Calculated properties

Task: estimate the MACE-MPA-0 (machine-learned potential) result for NaBiSe2 (R-3m).
Answer: lowest q = 0 optical phonon frequency ν_opt (minus sign if imaginary) 71.35 cm⁻¹

Q: What does DFT-LDA give for BaSrF2 (R-3m) (on the lattice of BaCaF2)?
A: The computed E_g is 0.00 eV.

Task: estimate the GGA-PBEsol result for ilmenite-type MnMgO3 (remark: not the ground state).
Answer: magnetic moment 0.60 μB/atom

Q: What does r2SCAN meta-GGA give for the Sc-Zn-Al compound Sc3ZnAl2 (P4/mmm, #123) (remark: doubtful)?
A: The e-ph resistivity at 300 K (I ∥ ab) is 18.97 μΩ cm, the ρ_ph(300 K) along c is 29.51 μΩ cm, the electron-phonon coupling parameter is 0.200 and the 300 K electron mean free path is 9.318 nm.

Q: What does PBEsol+SOC give for MgLu2Ag (Fm-3m)?
A: The E_f is -0.12 eV per atom.

Task: estimate the GGA-PBEsol result for Cd2Be3STe4 (Cm, #8) (remark: doubtful).
Answer: ε_∞ (isotropic average) 8.065 and mean long-wavelength refractive index 2.840

Task: estimate the GGA-PBEsol result for ZnIn2Se4 (P-42m).
Answer: volume 26.5 A^3/atom
Measurements on ZnIn2Se4 (I-4) find a volume of 26.60 Å³/atom (diffraction).

Task: estimate the r2SCAN meta-GGA result for the Fe-Co-Ni-Pt compound Fe2Co2Ni3Pt (Fmmm, #69).
Answer: K_0 209 GPa

Task: estimate the DFT-LDA result for Ba4PIBr4 (Cm, #8).
Answer: computed E_g 1.73 eV

Task: estimate the LDA (VWN) result for the sodium lithium thallium iodide Na2LiTlI4 (Cmmm, #65) (remark: doubtful: it includes the strain energy of another functional's geometry).
Answer: excess enthalpy over a mechanical mixture of Cmmm Na3TlI4 and Cmmm Li3TlI4 -11.23 meV per atom

Q: What does r2SCAN meta-GGA give for V6GeSn5 (P3m1) (remark: doubtful)?
A: The theoretical density is 5.470 g/cm^3, the mean nearest-neighbour (NN) spacing is 2.410 Å, the lattice parameter along the a axis is 4.266 Å, the lattice parameter c is 18.72 Å and the avg. NN distance at the V site (4 neighbors) is 2.538 Å.

Task: estimate the HISS result for the titanium tungsten silicide TiWSi (P4/nmm, #129).
Answer: lowest q = 0 optical phonon frequency ν_opt (minus sign if imaginary) 81.88 cm⁻¹

Task: estimate the r2SCAN meta-GGA result for weberite-type TaLa3O7 (+1% [100] uniaxial strain) (remark: without LO-TO splitting).
Answer: maximum zone-center phonon frequency (no LO-TO splitting) 847 cm⁻¹

Task: estimate the r2SCAN meta-GGA result for Cs4Br2IClF4 (Amm2) (remark: doubtful).
Answer: orientationally averaged effective hole mass (harmonic average) 3.025 mₑ

Q: What does r2SCAN meta-GGA give for the barium cobalt silver carbide Ba2CoAgC (P4/mmm, #123)?
A: The volume is 25.0 A^3/atom.

Q: What does MACE-MPA-0 (machine-learned potential) give for Sc3Ir2Cu (Cmmm)?
A: The G_H is 58.10 GPa, the E_Hill is 152.8 GPa, the Poisson's ratio ν_H in the Hill approximation is 0.315, the longitudinal wave velocity of the polycrystalline aggregate is 4.751 km/s, the speed of sound (shear waves, polycrystal) is 2.468 km/s and the elastic Debye temperature θ_D is 320.4 K.

Q: What does HSE03 give for MoWAu8 (Cmmm)?
A: The volume is 17.0 A^3/atom.

Q: What does HSE06 hybrid DFT give for the cesium silver gold telluride Cs2AgAuTe2 (Amm2, #38)?
A: The volume is 37.6 A^3/atom.

Q: What does HISS give for Cd2MnO3 (P63mc) (remark: not the ground state)?
A: The largest local magnetic moment (spin contribution) is 4.318 Bohr magnetons.

Task: estimate the r2SCAN+D3(BJ) result for ordered Zr0.5Ti0.5N (Pmmn, #59).
Answer: computed E_g 0.00 eV

Q: What does r2SCAN meta-GGA give for Cs3Au3P2 (R-3m)?
A: The computed E_g is 1.43 eV.

Q: What does GGA-PBEsol give for ordered Ba0.5Ca0.5F2 (I4_1/amd, #141) (remark: without LO-TO splitting)?
A: The maximum zone-center phonon frequency (no LO-TO splitting) is 356 cm⁻¹.

Task: estimate the rVV10 result for N2S3O (Cc) (at 2 GPa).
Answer: lowest q = 0 optical phonon frequency ν_opt (minus sign if imaginary) 73.69 cm⁻¹

Q: What does GGA-PBEsol give for the V-Pd compound VPd (P4/nmm, #129) (with the lattice vectors of TaPd)?
A: The DOS near E_F (about ±0.2 eV) is 1.170 states/eV per atom, the Drude ħω_p (rms average over x, y and z) is 4.260 eV, the free-carrier plasma energy in the ab plane is 4.769 eV, the c-axis unscreened plasma energy is 2.989 eV, the bulk resistivity × MFP, directional mean is 9.832 10⁻¹⁶ Ω m² and the (ρλ)_ab is 7.764 10⁻¹⁶ Ω m².